| Compound | Space group | Case | measured | Theory | Remark | Result |
|---|---|---|---|---|---|---|
| BaO<sub>8</sub>Sr<sub>5</sub>Zr | No. 71 | - | - | hybrid DFT (HSE06) | - | a-axis lattice constant 7.166 Å; b-axis length 7.329 Å; length of lattice vector c 10.27 Å; mass density 4.894 g/cc; average nearest-neighbor distance ⟨d<sub>NN</sub>⟩ 2.358 Å |
| Cr<sub>3</sub>N<sub>2</sub> | No. 167 | - | - | DFT-PBEsol | - | a-axis lattice constant 4.654 Å; length of lattice vector c 14.11 Å; mass density 6.927 g/cc; average nearest-neighbor distance ⟨d<sub>NN</sub>⟩ 1.903 Å |
| CoMnSi<sub>2</sub> | No. 4 | - | - | DFT-PBEsol | - | a-axis lattice constant 4.447 Å; b-axis length 4.385 Å; length of lattice vector c 4.452 Å; mass density 6.506 g/cc; average nearest-neighbor distance ⟨d<sub>NN</sub>⟩ 2.268 Å; conventional unit cell angle β 90.52 ° |
| GeO<sub>3</sub>Sn | No. 160 | - | - | hybrid DFT (HSE06) | doubtful: two programs disagree under PBEsol | a-axis lattice constant 5.705 Å; length of lattice vector c 7.253 Å; avg. NN distance at the Sn site (6 neighbors) 2.081 Å |
| CaO<sub>3</sub>Pt | No. 63 | - | a = 3.126, b = 9.92, c = 7.351 Å (on the paper's own axes) | DFT (r2SCAN) | - | a-axis lattice constant 3.151 Å; b-axis length 9.911 Å; length of lattice vector c 7.373 Å; mass density 8.168 g/cc; average nearest-neighbor distance ⟨d<sub>NN</sub>⟩ 2.087 Å; distance from oxygen to the closest atom in its first coordination shell 2.019 Å |
| AgSnY | No. 186 | - | a = 4.683, c = 7.372 Å (polycrystal, X-ray diffraction) | DFT (r2SCAN) | - | a-axis lattice constant 4.706 Å; length of lattice vector c 7.447 Å; mass density 7.336 g/cc; average nearest-neighbor distance ⟨d<sub>NN</sub>⟩ 2.888 Å; distance from yttrium to the closest atom in its first coordination shell 3.047 Å; maximum first-shell bond length around yttrium 3.723 Å |
| In3GaNAs3 | R3m | at 8 GPa | - | DFT (r2SCAN) | - | a-axis lattice constant 3.913 Å; length of lattice vector c 39.47 Å; mass density 6.213 g/cc; average nearest-neighbor distance ⟨d<sub>NN</sub>⟩ 2.365 Å; distance from indium to the closest atom in its first coordination shell 2.120 Å; maximum first-shell bond length around indium 2.527 Å |
| Al<sub>6</sub>AsN<sub>5</sub> | No. 146 | biaxially strained by -0.5% in the (0001) plane | - | hybrid DFT (HSE06) | - | a-axis lattice constant 5.601 Å; length of lattice vector c 15.70 Å; mass density 3.583 g/cc; average nearest-neighbor distance ⟨d<sub>NN</sub>⟩ 1.940 Å; distance from arsenic to the closest atom in its first coordination shell 2.279 Å; maximum first-shell bond length around arsenic 2.284 Å |
| SnTi<sub>2</sub> | No. 194 | - | a = 4.653, c = 5.7 Å (Ni2In type) | DFT (r2SCAN) | - | a-axis lattice constant 4.730 Å; length of lattice vector c 5.621 Å; mass density 6.540 g/cc; average nearest-neighbor distance ⟨d<sub>NN</sub>⟩ 2.757 Å |
| CdHgOTe | No. 81 | biaxially strained by +1.5% in the (001) plane | - | DFT (r2SCAN) | - | a-axis lattice constant 5.929 Å; length of lattice vector c 11.25 Å; mass density 7.671 g/cc; average nearest-neighbor distance ⟨d<sub>NN</sub>⟩ 2.394 Å; distance from cadmium to the closest atom in its first coordination shell 2.205 Å; maximum first-shell bond length around cadmium 2.233 Å |
| CoPd | Pmma | - | - | DFT-PBEsol | - | a-axis lattice constant 4.223 Å; b-axis length 2.637 Å; length of lattice vector c 4.553 Å; mass density 10.83 g/cc; average nearest-neighbor distance ⟨d<sub>NN</sub>⟩ 2.561 Å; distance from cobalt to the closest atom in its first coordination shell 2.557 Å |
| cotunnite HfO2 | Pnma | -3% biaxial strain in the (001) plane | unstrained HfO2 (phase not stated): density 10.2 g/cm³ | DFT (r2SCAN) | - | a-axis lattice constant 5.353 Å; b-axis length 3.201 Å; length of lattice vector c 6.601 Å; mass density 12.36 g/cc; average nearest-neighbor distance ⟨d<sub>NN</sub>⟩ 2.130 Å; distance from hafnium to the closest atom in its first coordination shell 2.099 Å |
| ordered BaCoSi<sub>0.25</sub>Ge<sub>0.75</sub> | No. 107 | biaxially strained by -1% in the (001) plane | - | DFT (r2SCAN) | - | a-axis lattice constant 5.593 Å; length of lattice vector c 20.44 Å; mass density 5.355 g/cc; average nearest-neighbor distance ⟨d<sub>NN</sub>⟩ 2.610 Å; distance from germanium to the closest atom in its first coordination shell 2.318 Å; maximum first-shell bond length around germanium 2.319 Å |
| Ba2Ir3O8 | C2/m | - | - | DFT (r2SCAN) | - | a-axis lattice constant 11.93 Å; b-axis length 6.471 Å; length of lattice vector c 5.465 Å; mass density 8.228 g/cc; average nearest-neighbor distance ⟨d<sub>NN</sub>⟩ 2.095 Å; conventional unit cell angle β 110.5 ° |
| FeSeTe | No. 10 | - | - | DFT (r2SCAN) | - | a-axis lattice constant 5.061 Å; b-axis length 3.741 Å; length of lattice vector c 6.018 Å; mass density 7.657 g/cc; average nearest-neighbor distance ⟨d<sub>NN</sub>⟩ 2.446 Å; conventional unit cell angle β 92.90 ° |
| Mn<sub>4</sub>NiTa<sub>5</sub> | No. 123 | biaxially strained by +1% in the (001) plane | - | DFT (r2SCAN) | - | a-axis lattice constant 3.082 Å; length of lattice vector c 15.06 Å; mass density 13.73 g/cc; average nearest-neighbor distance ⟨d<sub>NN</sub>⟩ 2.642 Å; distance from tantalum to the closest atom in its first coordination shell 2.628 Å; maximum first-shell bond length around tantalum 2.662 Å |
| C<sub>2</sub>SiZr | No. 156 | - | - | DFT (r2SCAN) | - | a-axis lattice constant 3.356 Å; length of lattice vector c 27.45 Å; mass density 4.446 g/cc; average nearest-neighbor distance ⟨d<sub>NN</sub>⟩ 1.966 Å |
| CoFe<sub>2</sub>Ni<sub>2</sub>Pd<sub>3</sub> | No. 160 | - | - | DFT (r2SCAN) | - | a-axis lattice constant 2.648 Å; length of lattice vector c 50.59 Å; mass density 9.845 g/cc; average nearest-neighbor distance ⟨d<sub>NN</sub>⟩ 2.532 Å; distance from palladium to the closest atom in its first coordination shell 2.616 Å; maximum first-shell bond length around palladium 2.843 Å |
| Ba2CoWO6 | Fm-3m | - | a = 8.106 Å (cubic double perovskite, rock-salt ordered, 300 K, neutron powder diffraction) | DFT (r2SCAN) | - | a-axis lattice constant 8.089 Å; mass density 7.697 g/cc; average nearest-neighbor distance ⟨d<sub>NN</sub>⟩ 2.140 Å |
| Rb4PtAs2 | R-3m | - | - | DFT (r2SCAN) | - | a-axis lattice constant 5.874 Å; length of lattice vector c 28.21 Å; mass density 4.059 g/cc; average nearest-neighbor distance ⟨d<sub>NN</sub>⟩ 3.028 Å; distance from platinum to the closest atom in its first coordination shell 2.340 Å; maximum first-shell bond length around platinum 2.340 Å |
| L10 FeNi | P4/mmm | at 8 GPa | FeNi (tetrataenite, P4/mmm) at ambient pressure: density 8.28 g/cm³; FeNi (tetrataenite, tetraauricupride type, P4/mmm) at ambient pressure: a = 2.533, c = 3.582 Å (primitive tetragonal cell, Z=1) | DFT-PBEsol | - | a-axis lattice constant 2.433 Å; length of lattice vector c 3.502 Å; mass density 9.172 g/cc; average nearest-neighbor distance ⟨d<sub>NN</sub>⟩ 2.433 Å; distance from iron to the closest atom in its first coordination shell 2.433 Å; maximum first-shell bond length around iron 2.455 Å |
| cubic RbCdF3 | Pm-3m | - | a = 4.398 Å (cubic perovskite, x-ray diffraction), density 4.971 g/cm³ (perovskite (cubic), 298 K, X-ray) | hybrid DFT (HSE06) | - | a-axis lattice constant 4.457 Å; mass density 4.780 g/cc; average nearest-neighbor distance ⟨d<sub>NN</sub>⟩ 2.413 Å |
| Ge7Si4C3 | R3m | - | - | DFT (r2SCAN) | - | a-axis lattice constant 3.641 Å; length of lattice vector c 62.92 Å; mass density 4.529 g/cc; average nearest-neighbor distance ⟨d<sub>NN</sub>⟩ 2.126 Å |
| sudovikovite (platinum(IV) selenide) | - | - | a = 3.724, c = 5.062 Å (trigonal, C6), density 9.53 g/cm³ | r²SCAN+D3(BJ) | - | a-axis lattice constant 3.733 Å; length of lattice vector c 5.205 Å; mass density 9.333 g/cc; average nearest-neighbor distance ⟨d<sub>NN</sub>⟩ 2.514 Å; distance from selenium to the closest atom in its first coordination shell 2.514 Å; maximum first-shell bond length around selenium 2.514 Å |
| ordered Cu<sub>2</sub>Si<sub>0.5</sub>Ge<sub>0.5</sub>Te<sub>3</sub> | No. 8 | - | - | DFT (r2SCAN) | - | a-axis lattice constant 7.289 Å; b-axis length 12.57 Å; length of lattice vector c 7.288 Å; mass density 5.867 g/cc; average nearest-neighbor distance ⟨d<sub>NN</sub>⟩ 2.548 Å; conventional unit cell angle β 108.3 ° |
| C<sub>28</sub>H<sub>16</sub>N<sub>2</sub> | No. 15 | - | a = 11.053, b = 23.965, c = 7.263 Å (190 K, on the paper's own axes) | HSE06+D3 | - | a-axis lattice constant 10.92 Å; b-axis length 23.91 Å; mass density 1.325 g/cc; average nearest-neighbor distance ⟨d<sub>NN</sub>⟩ 1.161 Å; conventional unit cell angle β 97.46 °; distance from carbon to the closest atom in its first coordination shell 1.080 Å |
| AuInS<sub>2</sub> | No. 84 | - | - | hybrid DFT (HSE06) | doubtful: two programs disagree under PBEsol | a-axis lattice constant 6.330 Å |
| Ag<sub>2</sub>Br<sub>6</sub>Te | No. 148 | R-3 ordered phase, 67% dissimilar pairs | - | r²SCAN+D3(BJ) | - | a-axis lattice constant 7.019 Å; length of lattice vector c 18.46 Å; mass density 5.205 g/cc; average nearest-neighbor distance ⟨d<sub>NN</sub>⟩ 2.750 Å |
| silicon dioxide | No. 1 | - | density 2.281 g/cm³ (α-tridymite, triclinic (pseudo-orthorhombic)) | DFT-PBEsol | - | a-axis lattice constant 4.938 Å; b-axis length 7.110 Å; length of lattice vector c 7.120 Å; mass density 1.927 g/cc; average nearest-neighbor distance ⟨d<sub>NN</sub>⟩ 1.622 Å; d<sub>min</sub>(Si–any atom) 1.611 Å |
| TaMoIr2Co4 | Cmmm | +0.75% uniaxial strain along [001] | - | DFT-PBEsol | - | a-axis lattice constant 7.259 Å; b-axis length 7.393 Å; length of lattice vector c 3.728 Å; mass density 14.89 g/cc; average nearest-neighbor distance ⟨d<sub>NN</sub>⟩ 2.571 Å; distance from cobalt to the closest atom in its first coordination shell 2.553 Å |
| CrHfN | No. 129 | - | - | DFT (r2SCAN) | - | a-axis lattice constant 3.103 Å; length of lattice vector c 7.367 Å; mass density 11.45 g/cc; average nearest-neighbor distance ⟨d<sub>NN</sub>⟩ 2.124 Å |
| CoNi<sub>2</sub>PtSi<sub>4</sub> | No. 107 | biaxially strained by +2.4% in the (001) plane | - | DFT (r2SCAN) | - | a-axis lattice constant 3.748 Å; length of lattice vector c 13.96 Å; mass density 8.193 g/cc; average nearest-neighbor distance ⟨d<sub>NN</sub>⟩ 2.317 Å; distance from nickel to the closest atom in its first coordination shell 2.308 Å; maximum first-shell bond length around nickel 2.310 Å |